First-principles data

crystal, space group, case, theory, remark, result, experiment
KLiZn3O4, Cm, -, r2SCAN+D4, -, one-third of the trace of the high-frequency dielectric tensor 3.662; long-wavelength refractive index n_∞ averaged over polarisation directions 1.914, -
ZnCdTi4O10, Amm2, -, PBEsol, -, one-third of the trace of the high-frequency dielectric tensor 4.171; long-wavelength refractive index n_∞ averaged over polarisation directions 2.042, -
YInN2, P3m1, -, PBEsol, doubtful, one-third of the trace of the high-frequency dielectric tensor 8.015; average lattice thermal conductivity at 300 K 28.74 W m⁻¹ K⁻¹; phonon thermal conductivity κ_ph in the plane normal to c at 300 K 31.60 W m⁻¹ K⁻¹; κ_L along the c axis at 300 K 23.03 W m⁻¹ K⁻¹; Tr(κ_L)/3 at 300 K with zero isotopic mass variance 28.79 W m⁻¹ K⁻¹; long-wavelength refractive index n_∞ averaged over polarisation directions 2.831, -
Hg3Te2I2, I213, -, PBEsol, -, one-third of the trace of the high-frequency dielectric tensor 8.145; long-wavelength refractive index n_∞ averaged over polarisation directions 2.854; birefringence Δn (n_e − n_o) 0.000, -
Bi2TeO6, Ccce, on the lattice of Bi2SeO6, PBEsol, doubtful, one-third of the trace of the high-frequency dielectric tensor 6.305; long-wavelength refractive index n_∞ averaged over polarisation directions 2.511, -
RbPt2Se3, R-3m, -, r²SCAN, doubtful, one-third of the trace of the high-frequency dielectric tensor 8.460; long-wavelength refractive index n_∞ averaged over polarisation directions 2.909, -
LiCu2VS3Se, Cm, -, HLE16, doubtful, one-third of the trace of the high-frequency dielectric tensor 4.429; long-wavelength refractive index n_∞ averaged over polarisation directions 2.105, -
Rb2BiSbO4, C2, -, PBEsol, -, one-third of the trace of the high-frequency dielectric tensor 3.925; long-wavelength refractive index n_∞ averaged over polarisation directions 1.981, -
CaWS4, I41/a, -, PBEsol, doubtful, one-third of the trace of the high-frequency dielectric tensor 7.647; long-wavelength refractive index n_∞ averaged over polarisation directions 2.765, -
Zn3AsCl2I, Pm, -, PBEsol+D3(BJ), doubtful, one-third of the trace of the high-frequency dielectric tensor 5.392; long-wavelength refractive index n_∞ averaged over polarisation directions 2.322, -
Rb4H3I, Pm-3m, -, PBEsol, -, one-third of the trace of the high-frequency dielectric tensor 2.837; long-wavelength refractive index n_∞ averaged over polarisation directions 1.684; birefringence Δn (n_e − n_o) 0.000, -
SrBe2PAs, I4mm, -, PBEsol, doubtful, one-third of the trace of the high-frequency dielectric tensor 13.18; long-wavelength refractive index n_∞ averaged over polarisation directions 3.630, -
KBaYWO6, F-43m, -, PBEsol, -, one-third of the trace of the high-frequency dielectric tensor 4.728; long-wavelength refractive index n_∞ averaged over polarisation directions 2.175; birefringence Δn (n_e − n_o) 0.000, -
In2Ga5P7, R3m, -, PBEsol, doubtful, one-third of the trace of the high-frequency dielectric tensor 11.00; average lattice thermal conductivity at 300 K 34.00 W m⁻¹ K⁻¹; phonon thermal conductivity κ_ph in the plane normal to c at 300 K 40.09 W m⁻¹ K⁻¹; κ_L along the c axis at 300 K 21.83 W m⁻¹ K⁻¹; Tr(κ_L)/3 at 300 K with zero isotopic mass variance 35.46 W m⁻¹ K⁻¹; long-wavelength refractive index n_∞ averaged over polarisation directions 3.317, -
YRhF6, R-3, -, PBEsol, -, one-third of the trace of the high-frequency dielectric tensor 2.665; long-wavelength refractive index n_∞ averaged over polarisation directions 1.633, -
ordered Cd0.5Hg0.5S, C2, +2.4% biaxial strain in the (010) plane, r²SCAN, doubtful, one-third of the trace of the high-frequency dielectric tensor 7.488; long-wavelength refractive index n_∞ averaged over polarisation directions 2.736, -
ZnHgTi2O6, R3, +2.4% uniaxial strain along [0001], AM05, -, one-third of the trace of the high-frequency dielectric tensor 6.512; long-wavelength refractive index n_∞ averaged over polarisation directions 2.552; birefringence Δn (n_e − n_o) -0.159, -
ordered Mg0.5Cd0.5Se0.75S0.25, P1, -, r2SCAN+D4, -, one-third of the trace of the high-frequency dielectric tensor 5.470; long-wavelength refractive index n_∞ averaged over polarisation directions 2.339, -
CsK3AuCl3, Pm-3m, -, PBEsol, -, one-third of the trace of the high-frequency dielectric tensor 2.739; long-wavelength refractive index n_∞ averaged over polarisation directions 1.655; birefringence Δn (n_e − n_o) 0.000, -
Na2ZnSnSeS3, Cm, -, r²SCAN, -, one-third of the trace of the high-frequency dielectric tensor 4.415; long-wavelength refractive index n_∞ averaged over polarisation directions 2.101, -
YAgTe2, P-421m, -, PBEsol, doubtful, one-third of the trace of the high-frequency dielectric tensor 12.11; long-wavelength refractive index n_∞ averaged over polarisation directions 3.480, -
ScLaO3, C2/c, -, r²SCAN, -, one-third of the trace of the high-frequency dielectric tensor 4.667; long-wavelength refractive index n_∞ averaged over polarisation directions 2.160, "ScLaO3 (Pnma): refractive index = 2.15 (film, ellipsometry at 400 nm)"
KNbSe3, R-3, -, PBEsol, doubtful, one-third of the trace of the high-frequency dielectric tensor 10.37; long-wavelength refractive index n_∞ averaged over polarisation directions 3.220, -
AgCuAl2Te4, I-4, -, PBEsol, doubtful, one-third of the trace of the high-frequency dielectric tensor 9.752; long-wavelength refractive index n_∞ averaged over polarisation directions 3.123, -